Computed values

DFT-PBEsol predicts that a nanosheet of ordered MoTe$_{0.25}$Se$_{0.25}$S$_{1.5}$ (remark: doubtful) has an electron affinity χ of 3.8 eV.
PBE+D3(BJ) predicts that a Zn-for-In substitution in ordered In$_{0.25}$Ga$_{0.75}$S (P3m1) (1 out of 4) has an a-axis length of 3.660 Å, a c-axis lattice parameter of 15.21 Å, a mean distance between the dopant and its 4 nearest neighbours of 2.356 Å and a volumetric strain based on volume per atom of -2.230 %.
DFT-PBE predicts that the (001) surface plane of SrTe$_{2}$ (Pa-3) (thickness t = 11.9 Å) has an electron affinity χ of 3.4 eV.
DFT (LDA) gives Zr$_{2}$Si (I4/mcm) a near-Fermi-level density of states (DOS, window half-width ≈ 0.2 eV) of 0.503 states/eV per atom.
DFT-HSE06 gives YGaSe$_{3}$ (P3m1) a calculated largest E$_{g}$ near the Fermi energy of 1.163 eV and a calculated energy gap between occupied and unoccupied states of 1.163 eV.
r²SCAN+D4 gives the (100) surface plane of Cd$_{2}$ZnS$_{2}$Se (I-4m2) (thickness t = 6.1 Å) (remark: doubtful: it includes the strain energy of another functional's geometry) a surface formation energy of 0.6 J m-2.
DFT-r2SCAN predicts that SnGe2N4 (I-42d) has an E$_{form}$ of 0.0 eV/atom.
LDA (VWN) gives BN (P-6m2) a calculated direct band gap of 4.277 eV. In the lab, BN (hexagonal layered, P63/mmc) shows a smallest direct gap of 6.36 eV (film, 300 K, photocurrent excitation spectroscopy).